Calculated properties

Compound	Space group	Theory	Volume [Å³/atom]	measured
Pu2PdBaS4	Cmcm	r²SCAN	24.2	-
U3BaK4O12	Im-3m	r²SCAN	17.2	volume = 16.59 Å³/atom (diffraction)
CaSrCs2Br6	Fm-3m	r2SCAN+rVV10	38.6	-
Zn2La3Sr	P4/mmm	r²SCAN	33.2	-
Al4BeSc5	P4/mmm	r²SCAN	18.6	-
Cu5Si	Amm2	r²SCAN	11.6	-
Co5Ta4	I4/mmm	r²SCAN	13.8	-
Ba2SrGa2Sn2	Immm	r²SCAN	33.8	-
Y2S3	C2/m	r2SCAN+rVV10	25.5	Y2S3 (P21/m): volume = 23.57 Å³/atom (293 K, diffraction)
Zn5Fe3	Cmmm	r²SCAN	12.8	-
C6H15Cl3N3Sc	P21/m	r2SCAN+rVV10	10.9	volume = 11.37 Å³/atom (150 K, diffraction)
EuRbSb	P4/nmm	r2SCAN+rVV10	42.9	-
CrMn2Se4	P1	r²SCAN	23.4	-
(NH4)4(H6TeO6)2(P4O12)·2H2O	P-1	r2SCAN+rVV10	9.4	volume = 9.59 Å³/atom (diffraction)
B2SO6	Ibam	r²SCAN	9.6	-
Al5Ga7	C2/m	r²SCAN	16.9	-